PBEsol predicts that a thin (100)-oriented layer of TiHf2Mg3N6 (approximately 13 Å thick, indexed in the ordered unit cell, with Ca on the outermost Mg sites) has a theoretical min. direct gap of 0.763 eV.

HSE06 predicts that the (110) facet of NaO2Cl in C2/c, monoclinic (film 12.9 angstroms in thickness) has a theoretical min. direct gap of 4.378 eV.

HISS+SOC predicts that the (100) surface of Al5P4Sb in I-4 (17.7 Å film) has a theoretical min. direct gap of 1.956 eV.

rMS-RPBEl predicts that Fr2Te3 in Cmc21 has a theoretical min. direct gap of 0.938 eV.

HSE06 gives the (010) facet of CaH2PbO2Br2 in Cm, monoclinic (film 5.8 angstroms in thickness) a theoretical min. direct gap of 4.231 eV.

HSE12 gives HgCaO2 in R-3m, rhombohedral a theoretical min. direct gap of 4.705 eV.

HSE06 predicts that the (010) facet of Cd2MgSTe2 in Imm2, orthorhombic (film 13.2 angstroms in thickness) has a theoretical min. direct gap of 2.269 eV.

PBEsol gives the (100) facet of SnAg2BeTe4 in I-42m, tetragonal (film 9.1 angstroms in thickness) a theoretical min. direct gap of 0.470 eV.

HISS gives the (010) surface of YSbS3 in P21/m (10.1 Å film) a theoretical min. direct gap of 2.458 eV.

HISS gives a sheet of BaBi2O4 in R-3m (1 layer) a theoretical min. direct gap of 4.713 eV and a directionally averaged hole effective mass (harmonic mean) of 0.648 m_0.

HSE06@PBE gives aluminium tetraoxycarbide in Cmc2_1, orthorhombic a theoretical min. direct gap of 5.292 eV.

HSE06 predicts that the (100) facet of ordered Ba0.5Ca0.5Te2 in P4/nbm, tetragonal (film 3.4 angstroms in thickness) has a theoretical min. direct gap of 1.589 eV.

HSE12 gives the (010) surface of Ba4SbI5 in C2/m (10.1 Å film) a theoretical min. direct gap of 2.111 eV.

HSE06 predicts that the (110) facet of ZnBa3N2O in P4/mmm, tetragonal (film 8.6 angstroms in thickness) has a theoretical min. direct gap of 1.422 eV.

HSE06 gives the (11-20) surface of GaBNP in P3m1 (9.5 Å film) a theoretical min. direct gap of 2.047 eV.

HSE06 predicts that the (100) facet of InScSr in P4/nmm, tetragonal (film 4.9 angstroms in thickness) has a theoretical min. direct gap of 0.579 eV.

r2SCAN predicts that RbBrF6 in R-3m has a theoretical min. direct gap of 4.224 eV.

LDA gives SrHSBr in P63mc a theoretical min. direct gap of 3.631 eV.

HSE06 predicts that ordered In0.5Al0.5S in C2, monoclinic has a theoretical min. direct gap of 2.240 eV and a directionally averaged hole effective mass (harmonic mean) of 1.023 m_0.

HSE06 predicts that the (010) facet of Y4N2S2Se in C2/m, monoclinic (film 7.6 angstroms in thickness) has a theoretical min. direct gap of 2.625 eV.

Experiment gives bulk SrTa2O6 (orthorhombic, Pnma) a band gap of 4.4 eV. LDA gives the (10-11) facet of strontium metatantalate in P-31m, trigonal (film 10.4 angstroms in thickness) a theoretical min. direct gap of 4.363 eV.

r2SCAN predicts that the (110) facet of cerium(IV) orthosilicate in I4_1/amd, tetragonal (film 4.9 angstroms in thickness) has a theoretical min. direct gap of 1.710 eV.

HSEsol predicts that the (11-20) surface of LiBaP in P63/mmc (4.5 Å film) has a theoretical min. direct gap of 0.710 eV.

HISS gives the (11-20) facet of ZnLaPS in R-3m, rhombohedral (film 8.6 angstroms in thickness) a theoretical min. direct gap of 2.532 eV.

LDA predicts that a freestanding sheet of MoW4S7Se3 in Cm, monoclinic (2-layer stack) has a theoretical min. direct gap of 1.516 eV.

PBEsol gives the (100) surface of KBiO2 in C2/c (12.8 Å film) a theoretical min. direct gap of 1.899 eV.

As measured, ZnO (wurtzite, P63mc) has a band gap of 3.37 eV (bulk). HSE06 predicts that ZnO in R3m has a theoretical min. direct gap of 2.459 eV.

HSE06 gives MgCd4S5 in R3m a theoretical min. direct gap of 2.390 eV.

PBEsol gives the (100) facet of MgCaSi2P4 in I-4, tetragonal (film 15.8 angstroms in thickness) a theoretical min. direct gap of 0.864 eV.

Experimentally, bulk InN (P63mc) has a band gap of 0.7 eV (photoluminescence). HSE06 predicts that the (10-10) facet of hexagonal indium(III) nitride (film 6.1 angstroms in thickness) has a theoretical min. direct gap of 1.340 eV.

HISS+SOC gives a thin (010)-oriented layer of TlLi2Cl3 (approximately 8 Å thick, indexed in the ordered unit cell, with In on the outermost Tl sites) a theoretical min. direct gap of 4.337 eV.

HSE06 gives the (11-20) facet of Zn2CdS2Te in P3m1, trigonal (film 6.1 angstroms in thickness) a theoretical min. direct gap of 2.610 eV.